Formula  Symmetry  System  Method  Remark  Result  expt.
Ba<sub>3</sub>GaS<sub>4</sub>Cl  I4/mcm  -  DFT (r2SCAN)  -  volume 27.2 Å³ per atom  Ba3GaS4Cl (Pnma): volume 27.44 Å³/atom (153 K, diffraction)
CsBaCrF<sub>6</sub>  F-43m  -  r2SCAN+U  the magnetic order is undecided  largest atomic moment 2.39 μB; magnetisation 0.23 T; lead of parallel spins over the best other order 0.0 meV per magnetic atom  -
Cs<sub>3</sub>Nb<sub>4</sub>Se<sub>12</sub>  Cm  -  r2SCAN+rVV10  -  share of Se p in the states at the Fermi level 95 %  -
Nb5VSi2  I4/mcm  no spin  DFT (r2SCAN)  -  density 7.17 g/cm³; cohesive energy 6.14 eV/atom; states at Fermi level 0.56 per eV per atom  -
WN  Fm-3m  -  DFT (r2SCAN)  -  net magnetic moment 0.00 μB per atom  -
Sc<sub>3</sub>Pd<sub>3</sub>GeAs<sub>2</sub>  P-62m  -  DFT (r2SCAN)  -  volume 17.1 Å³ per atom  -
Ag<sub>3</sub>Co<sub>2</sub>F<sub>7</sub>  Imm2  -  r2SCAN+U  -  largest atomic moment 2.60 μB; magnetisation 0.00 T; lead of parallel spins over the best other order -11 meV per magnetic atom  -
AgO<sub>2</sub>  P4<sub>2</sub>/mnm  -  DFT-PBE  -  volume 12.0 Å³ per atom  -
Sc<sub>4</sub>GaAs  I422  -  DFT (r2SCAN)  -  net magnetic moment 0.56 μB per atom  -
YIrGa  Pnma  -  DFT-PBE  -  shear modulus 33.2 GPa; Young's modulus 91 GPa  -
RbTl<sub>4</sub>F<sub>5</sub>  I-4  -  PBE0  -  net magnetic moment 0.00 μB per atom  -
Li2ThF6  P321  -  r2SCAN+rVV10  -  net magnetic moment 0.00 μB per atom  -
Cu<sub>2</sub>Be<sub>4</sub>S<sub>3</sub>  P-4m2  -  DFT-PBE  -  formation energy -0.48 eV per atom  -
lithium tungstate  Fmm2  -  hybrid DFT (HSE06)  -  volume 10.7 Å³ per atom  Li2WO4 (C2/c): volume 10.36 Å³/atom (diffraction)
Ru<sub>3</sub>P  I-4  -  DFT (r2SCAN)  -  volume 13.1 Å³ per atom  -
Cr<sub>3</sub>Mn<sub>4</sub>C<sub>3</sub>  P6<sub>3</sub>mc  spin-restricted  DFT-PBE  -  volume 9.1 Å³ per atom  -
orthorhombic cobalt monophosphide  -  -  DFT (r2SCAN)  -  formation energy -0.51 eV per atom  formation enthalpy -125.5 kJ/mol (MnP type, from red phosphorus)
PbLa<sub>2</sub>MnO<sub>6</sub>  R3  -  r2SCAN+U  -  net magnetic moment 0.00 μB per atom  -
cesium tetrafluoroborate  I-42m  -  r2SCAN+rVV10  -  volume 20.0 Å³ per atom  CsBF4 (Pnma): volume 18.12 Å³/atom (diffraction)
Co<sub>4</sub>Ni  R-3m  -  PBE with spin-orbit coupling in second variation  -  anisotropy constant K in PBE 0.40 MJ/m³; anisotropy energy per magnetic atom in PBE 0.027 meV; orbital moment of the most magnetic atom in PBE 0.090 μB  -
KRe<sub>4</sub>As<sub>2</sub>  Cmmm  -  DFT (r2SCAN)  -  net magnetic moment 0.00 μB per atom  -
Cs2AsCl5  Cmcm  -  r2SCAN+rVV10  -  volume 34.0 Å³ per atom  -
CuNi<sub>4</sub>O<sub>5</sub>  I4/m  -  r2SCAN+rVV10  -  largest atomic moment 1.56 μB; magnetisation 0.00 T; lead of parallel spins over the best other order -111 meV per magnetic atom  -
CoAl<sub>2</sub>CrO<sub>6</sub>  R3  -  r2SCAN+U  -  calculated band gap 2.60 eV  -
TlNiMn<sub>2</sub>O<sub>6</sub>  Immm  -  DFT (r2SCAN)  -  largest atomic moment 2.98 μB; magnetisation 0.68 T; size of the spin polarisation at Fermi level 85 %; lead of parallel spins over the best other order -19 meV per magnetic atom  -
BaCaZr<sub>2</sub>O<sub>6</sub>  R32  -  DFT (r2SCAN)  -  density 5.40 g/cm³; energy above competing phases 51 meV/atom; cohesive energy 6.80 eV/atom  -
vanadyl phosphate  P-1  -  r2SCAN+rVV10  -  formation energy -2.46 eV per atom  VO(PO4) (phase not stated): formation enthalpy -1658.5 kJ/mol (298 K)
CaCrO4  I41/amd  element: Li  r2SCAN+U  -  mean voltage of filling it with Li 2.49 V; capacity on filling it with Li 164 mAh/g  -
CaCd<sub>2</sub>F<sub>6</sub>  Immm  -  hybrid DFT (HSE06)  -  calculated band gap 6.07 eV  -
TaV<sub>2</sub> Laves phase  Fd-3m  -  DFT-PBE  -  bulk modulus 198 GPa  bulk modulus 194 GPa (resonant ultrasound spectroscopy)
Sr<sub>2</sub>NiO<sub>3</sub>Cl  P4/nmm  u: 12.0, double counting: following, kelvin: 600  PBEsol+DMFT at 600 K with U = 12 eV, paramagnetic  -  paramagnet's gap by DMFT 0.0 eV; mass enhancement by DMFT 3.0; electronic heat capacity coefficient γ by DMFT, per formula unit 36.4 mJ/(mol K²); paramagnet's largest lasting local moment along one axis by DMFT 1.0 μB; largest instantaneous local moment along one axis by DMFT 1.50 μB  -
aluminum oxyfluoride  Pmmn  -  HSE06+D3  -  net magnetic moment 0.00 μB per atom  -